Simulation summary

We ran DFT (PBEsol) on chalcopyrite N2SiZn (+1% biaxial strain in the (001) plane) and found that its atomic volume is 10.3 Å³ per atom.

When tetragonal CsCuK4O2Se (#123) is calculated with r2SCAN+D3(BJ)-ATM, the lowest Γ-point phonon frequency excluding acoustic modes (imaginary reported as negative) is 52.69 cm-1, the mean high-frequency relative permittivity is 3.210 and the direction-averaged n(0) is 1.792.

When monoclinic GaIn4N6Y (#12) is calculated with hybrid DFT (HSE06), the crystallographic density Dx is 7.856 g/cm3, the mean distance to the closest neighbouring atom is 2.254 Å, the lattice constant a is 16.93 Å, the unit-cell parameter b is 3.271 Å, the c lattice constant is 5.675 Å and the angle β between the conventional lattice vectors a and c is 109.3 deg.

When triclinic CdIn2N8P2Zn3 (#1) is calculated with HISS, the theoretical minimum direct band gap is 3.318 eV.

We ran TASK on cubic BaF8Pb3 (#221) and found that its electron band mass is 1.25 mₑ.

When monoclinic As2Ca (#11) is calculated with DFT (r2SCAN), the minimum Ca–neighbor distance d_min is 3.040 Å.

As measured, unstrained HfO2 (phase not stated) has an electronic permittivity of 4 (from refractive index squared) and a refractive index of 1.95 (infrared). We ran DFT (r2SCAN) on orthorhombic HfO2 (#31) (+1.12% shear strain between [100] and [010]) and found that its lowest Γ-point phonon frequency excluding acoustic modes (imaginary reported as negative) is 116.8 cm-1, its mean high-frequency relative permittivity is 4.690 and its direction-averaged n(0) is 2.166.

We ran HSE06+D3(BJ) on monoclinic Cl3H3SSe2Zr3 (#8) and found that its atomic volume is 16.7 Å³ per atom.

When trigonal BiBr6RbSr (#149) is calculated with DFT-LDA, the E_form is -1.71 eV per atom.

When orthorhombic AsAuCs2 (#63) (at 4 GPa) is calculated with DFT (r2SCAN) (remark: doubtful), the mean high-frequency relative permittivity is 7.325 and the direction-averaged n(0) is 2.706.

When rhombohedral MgO3Zr (#167) is calculated with r2SCAN+D3(BJ), the lowest Γ-point phonon frequency excluding acoustic modes (imaginary reported as negative) is -207.6 cm-1, the mean high-frequency relative permittivity is 4.075, the direction-averaged n(0) is 2.019 and the Δn (ne − no) is 0.026.

In the lab, NiSi (Pnma) shows a highest zone-centre phonon of 398 cm⁻¹ (film, Raman scattering at room temperature). We ran MACE-MPA-0 (machine-learned potential) on B20 NiSi (-3% biaxial strain in the (001) plane) (remark: without LO-TO splitting) and found that its highest-frequency Γ mode without LO–TO splitting is 392 cm-1.